formula  space group  case  theory  remark  result  measured
Mn2Ga6P  Cmm2, #35  -  DFT-r2SCAN  -  volume 17.4 Å³/atom  -
zinc-blende BeSe  F-43m  -  DFT-r2SCAN  -  net moment 0.00 μB/atom  -
NaGaH4  Cmcm  -  DFT-r2SCAN  -  volume 13.0 Å³/atom  volume = 13.32 Å³/atom (diffraction)
ScBO3 (scandium borate)  Cmcm, #63  -  derived from r2SCAN and from AFQMC on cohesion (with the RPA's size correction)  -  cohesive energy by AFQMC per volume 0.663 eV/Å³  -
ZnSnSb2  I-42d  (100) surface  r2SCAN+rVV10  -  surface energy 0.69 J/m2  -
AgMg2F6  P42/mnm, #136  -  DFT-HSE06  -  largest atomic moment 0.65 μB; magnetisation 0.00 T; lead of parallel spins over the best other order -5 meV per magnetic atom  -
ZnMo2O7  P1, #1  -  DFT-HSE06  -  calculated band gap 3.63 eV  -
Cu10W8O29  C2/m, #12  gap: HSE06, wavelength: 589, thickness: 500  r2SCAN with independent particles and HSE06's gap, where absorption reaches 1 per μm  0.41 eV above the gap  photon energy at which absorption reaches 1 per μm 1.42 eV  -
TiH (titanium monohydride)  Fm-3m, #225  -  DFT-r2SCAN  -  bulk modulus 148 GPa  -
YPaIr  Pnma  (103) surface  DFT-r2SCAN  -  work function 3.34 eV  -
black dioptase (CuSiO3)  R-3  -  DFT-r2SCAN  -  net moment 0.00 μB/atom  -
Gd2Zn2O5  R-3m, #166  -  DFT-r2SCAN  -  volume 16.2 Å³/atom  -
Zn2CoMnO4  Pm  -  r2SCAN+U, with HSE06's ε∞  -  largest longitudinal piezoelectric voltage coefficient 134.1 mV m/N; largest coupling of a longitudinal thickness vibration 8.2 %; largest coupling of a shear thickness vibration 17.2 %; largest harvesting figure e31,f²/ε 19.6 GPa  -
YBiO4  P21/c, #14  -  DFT-r2SCAN  -  bulk modulus 139 GPa  -
SrNi5  Cmcm, #63  -  DFT-r2SCAN  -  net moment 0.47 μB/atom  -
BiRuF7  Pnnm, #58  no spin  r2SCAN+rVV10  -  volume 13.8 Å³/atom  -
Fe2Ni  I4/mmm, #139  -  DFT-PBEsol  -  largest atomic moment 2.38 μB; magnetisation 1.91 T; size of the spin polarisation at Fermi level 18 %; lead of parallel spins over the best other order 9 meV per magnetic atom  -
Ni2Si3P  Pn-3m, #224  -  DFT-r2SCAN  -  centre of the filled Ni d states -3.69 eV  -
K3Ni3GeTa3O17  P3m1, #156  -  DFT-HSE06  -  calculated band gap 2.29 eV  -
Be3In2O4  Pca21, #29  -  DFT-r2SCAN  -  density 5.51 g/cm³; energy above competing phases 56 meV/atom; cohesive energy 5.34 eV/atom; states at Fermi level 0.05 per eV per atom  -
1T'''-MoS2  P31m  -  evGW0 from r2SCAN  -  least direct gap by evGW0 1.17 eV  -
Ti5Mn7N2  I-4m2, #119  -  DFT-r2SCAN  -  volume 12.8 Å³/atom  -
TiSbO2  Cmc21  -  r2SCAN+U  -  net moment 0.00 μB/atom  -
DyMo2Fe10  Immm  (011) surface  DFT-r2SCAN  -  surface energy 2.19 J/m2  -
Ti2CS MAX phase  -  -  DFT-r2SCAN  -  energy of formation -1.43 eV/atom  -
Cr2VO5  P-1, #2  -  DFT-r2SCAN  -  net moment 0.88 μB/atom  -
W2NiC2  Pnma, #62  -  DFT-r2SCAN  -  volume 10.4 Å³/atom  -
GdZrO4  P-1, #2  -  DFT-r2SCAN  -  volume 12.5 Å³/atom  -
SmMn2InSi2O10  C2, #5  -  DFT-HSE06  4f moments left out  net moment 0.00 μB/atom  -
TiSi2O5  P-1, #2  -  r2SCAN+U  -  density 2.88 g/cm³; energy above competing phases 68 meV/atom  -
Au3AlO4  P-1, #2  -  DFT-HSE06  -  calculated least direct gap 1.11 eV  -
TiMnB4  Pbam, #55  -  DFT-r2SCAN  -  shear modulus 192 GPa; Young's modulus 455 GPa  -